Simulation summary

Within HSE06@PBE, CaHfO₂F₂(112̄0) surface (R3m) (3.7 Å thick) is found to have a calculated smallest direct gap of 5.806 eV.

Within HSE06@PBE, a sheet of epsilon-GaTe (P-6m2) (1 layer) is found to have a calculated smallest direct gap of 2.520 eV. Experimentally, GaTe (P63/mmc) has a smallest direct gap of 1.45 eV (film, optical transmission).

ordered ZnS₀.₂₅Se₀.₅Te₀.₂₅(112̄0) surface (P3m1) (10.0 Å thick) was studied in DFT (PBEsol), where its calculated smallest direct gap equals 1.677 eV.

Within hybrid DFT (HSE06), PdF₄(110) surface (I4₁md) (9.3 Å thick) is found to have a calculated smallest direct gap of 1.584 eV.

Within HSE06@PBE, a (112̄0)-oriented slab of LaLuO₃ (thickness ≈ 8 Å, indices referred to the ordered cell) is found to have a calculated smallest direct gap of 4.647 eV.

ordered In₀.₅Ga₀.₅Se (P3m1) was studied in PBE+D3(BJ), where its calculated smallest direct gap equals 0.338 eV.

Within PBE+D3(BJ), a two-dimensional structure of AuAlSe₂ (Pmn2₁) (thickness of 4 layers) is found to have a calculated smallest direct gap of 0.424 eV.

m-ZrO₂(010) surface (10.5 Å thick) was studied in DFT (PBEsol), where its calculated smallest direct gap equals 2.119 eV. Measurements on bulk ZrO2 (monoclinic, P21/c) find a smallest direct gap of 5.3 eV (electron energy loss spectroscopy).

Within HSE06@PBE, Sr₂CN₂Cl₂(100) surface (C2/m) (4.8 Å thick) is found to have a calculated smallest direct gap of 4.822 eV.

A two-dimensional structure of SnO (Pmn2₁) (thickness of 4 layers) was studied in DFT-LDA, where its calculated smallest direct gap equals 2.136 eV. In the lab, bulk SnO (P4/nmm) shows a smallest direct gap of 2.27 eV.

NaMgF₃(100) surface (Pnma) (8.2 Å thick) was studied in DFT (PBE), where its calculated smallest direct gap equals 5.923 eV.

Within r2SCAN+D4, Sb₂SeTe₂ (R3m) is found to have a calculated smallest direct gap of 0.526 eV. Experimentally, Sb2SeTe2 (R-3m) has a band gap of 0.34 eV (296 K, optical transmission).

BAlP₂(112̄0) surface (R3m) (5.3 Å thick) was studied in hybrid DFT (HSE06), where its calculated smallest direct gap equals 1.427 eV.

InAl₂P₃ (Cmc2₁) was studied in HSE06@PBE, where its calculated smallest direct gap equals 2.650 eV.

A two-dimensional structure of Si₃H was studied in DFT-LDA, where its calculated smallest direct gap equals 1.667 eV.

A two-dimensional structure of ordered Sn₀.₅Ge₀.₅Bi₂S₄ (C2/m) (layer number N = 1) was studied in DFT-LDA, where its calculated smallest direct gap equals 0.962 eV.